{"compound": "Ga2Pd2Y", "space_group": "I4/mmm, no. 139", "method": "DFT (r2SCAN)", "heat of formation [eV per atom]": -0.82}
{"compound": "InBa3N", "space_group": "Pm-3m, no. 221", "method": "r²SCAN+rVV10", "max. atomic moment [Bohr magnetons]": 0.64, "saturation magnetisation μ_0M_s [T]": 0.00, "abs(P(EF)) [%]": 0.0}
{"compound": "MnMgS2", "space_group": "Pbcn, no. 60", "method": "hybrid DFT (HSE06)", "calculated E_gap [eV]": 3.15}
{"compound": "Ag2BaSiSe4", "space_group": "I222, no. 23", "system": "gap: HSE06, wavelength: 589, thickness: 500", "method": "r²SCAN+rVV10 with independent particles and HSE06's gap, at long wavelengths", "index of refraction n(λ → ∞) at the independent-particle level": 2.56, "independent-particle birefringence Δn in the long-wavelength limit": 0.165}
{"compound": "RuSc2Si2", "space_group": "C2/m, no. 12", "method": "DFT (r2SCAN)", "average volume per atom [Å³ per atom]": 17.1}
{"compound": "NbSrF7", "space_group": "P2_1/m, no. 11", "method": "DFT (r2SCAN)", "heat of formation [eV per atom]": -3.73}
{"compound": "Cs2CoPdF6", "space_group": "Fm-3m", "system": "transition: Curie", "method": "r²SCAN linear response, Monte Carlo", "Curie temperature from linear-response exchange parameters [K]": 392}
{"compound": "CaRh2Si2", "space_group": "I4/mmm", "method": "DFT (r2SCAN)", "shear modulus [GPa]": 84, "E-modulus [GPa]": 207}
{"compound": "HgTe", "space_group": "F-43m", "lab value": "density 8.079 g/cm³ (single crystal, 290 K), cohesive energy 1.64 eV per atom", "method": "r²SCAN+rVV10", "ρ_calc [g/cm³]": 7.84, "energy relative to competing phases [meV per atom]": -161, "cohesive energy Ec [eV per atom]": 1.78, "D(EF) [per eV per atom]": 0.00}
{"compound": "SrGa2Se4 (strontium selenogallate)", "space_group": "Cccm, no. 66", "method": "hybrid DFT (HSE06)", "calculated E_gap [eV]": 2.81}
{"compound": "PdAs2O6 (palladium metaarsenate)", "space_group": "P-31m, no. 162", "method": "HSE06+D3", "calculated direct band gap [eV]": 3.28, "ρ_calc [g/cm³]": 6.32, "energy relative to competing phases [meV per atom]": -51}
{"compound": "AgLiI2", "space_group": "I4_1/amd, no. 141", "method": "DD-RSH-CAM with spin-orbit coupling", "calculated E_gap [eV]": 3.35}
{"compound": "tetragonal cesium tin triiodide", "method": "r²SCAN+rVV10", "magnetic moment per atom [μB per atom]": 0.00}
{"compound": "K2PtI6 (potassium iodoplatinate)", "space_group": "P4/mnc, no. 128", "lab value": "volume 37.90 Å³/atom (diffraction)", "method": "r²SCAN+rVV10", "average volume per atom [Å³ per atom]": 37.0}
{"compound": "HfRaF6", "space_group": "Fm-3m, no. 225", "method": "DD-r²SCANH with spin-orbit coupling", "DD-r2SCANH minimum direct gap minus fundamental gap [eV]": 0.09}
{"compound": "Sc(ClO4)(SO4)", "space_group": "Fmm2", "method": "PBE0", "calculated E_gap [eV]": 6.45}
{"compound": "CuLiNa2S2", "space_group": "P-42m, no. 111", "method": "hybrid DFT (HSE06)", "calculated E_gap [eV]": 2.46}
{"compound": "CrKF4", "space_group": "Cmcm, no. 63", "method": "r²SCAN+U", "average volume per atom [Å³ per atom]": 14.9}
{"compound": "AgF2 (silver difluoride)", "space_group": "C2/m, no. 12", "system": "no spin", "lab value": "AgF2 (Pbca): density 5.942 g/cm³ (293 K)", "method": "DFT (r2SCAN)", "ρ_calc [g/cm³]": 5.36, "cohesive energy Ec [eV per atom]": 2.83, "D(EF) [per eV per atom]": 0.31}
{"compound": "CsMgBr3 (cesium magnesium tribromide)", "space_group": "P6_3/mmc, no. 194", "method": "r²SCAN+rVV10", "shear modulus [GPa]": 8.4, "E-modulus [GPa]": 22}
{"compound": "CdBiNa3O5", "space_group": "P-1, no. 2", "method": "DFT (r2SCAN)", "energy cost of O2 loss [eV per molecule]": 2.60, "first-step weight loss due to O2 release [%]": 1.7}
{"compound": "Zr6CuPb", "space_group": "Fm-3m", "method": "DFT (r2SCAN)", "average volume per atom [Å³ per atom]": 21.4}
{"compound": "Mn2ThSi2", "space_group": "I4/mmm, no. 139", "method": "DFT (r2SCAN)", "heat of formation [eV per atom]": -0.64}
{"compound": "In2IBr", "space_group": "P4/mmm, no. 123", "method": "DFT (PBE)", "magnetic moment per atom [μB per atom]": 0.00}
{"compound": "AuLaKSb", "space_group": "F-43m, no. 216", "method": "hybrid DFT (HSE06)", "calculated direct band gap [eV]": 1.12}
{"compound": "PtV3", "space_group": "Pm-3m, no. 221", "method": "DFT (PBE)", "ρ_calc [g/cm³]": 10.28, "energy relative to competing phases [meV per atom]": 193, "cohesive energy Ec [eV per atom]": 5.66, "D(EF) [per eV per atom]": 1.70}
{"compound": "Fe2Na3O6", "space_group": "P1, no. 1", "method": "DFT (r2SCAN)", "heat of formation [eV per atom]": -1.55}
{"compound": "CrMnKSe2", "space_group": "I-4m2, no. 119", "system": "transition: Curie", "method": "r²SCAN linear response", "mean-field TC from linear-response exchange parameters [K]": 1506, "Curie-Weiss temperature from linear response [K]": -2391, "linear-response magnon bandwidth W [meV]": 186}
{"compound": "Tl2CrBr4", "space_group": "P4/mmm", "method": "a test of r²SCAN+U+rVV10's magnetic order (no splitting calculated)", "HSE06-calculated average altermagnetic (AM) splitting of opposite-spin bands [eV]": 0.000}
{"compound": "GaAgY", "space_group": "C2/m, no. 12", "method": "DFT (r2SCAN)", "magnetic moment per atom [μB per atom]": 0.00}
{"compound": "Ga4Mg", "space_group": "Cmmm, no. 65", "method": "DFT (PBE)", "ρ_calc [g/cm³]": 5.34, "energy relative to competing phases [meV per atom]": 19, "cohesive energy Ec [eV per atom]": 2.46, "D(EF) [per eV per atom]": 0.35}
{"compound": "rock-salt sodium bromide", "lab value": "band gap 7.5 eV (NaCl structure), density 3.203 g/cm³ (rock salt, 298 K, X-ray density)", "method": "r²SCAN0", "calculated direct band gap [eV]": 6.57, "ρ_calc [g/cm³]": 3.26, "energy relative to competing phases [meV per atom]": -472}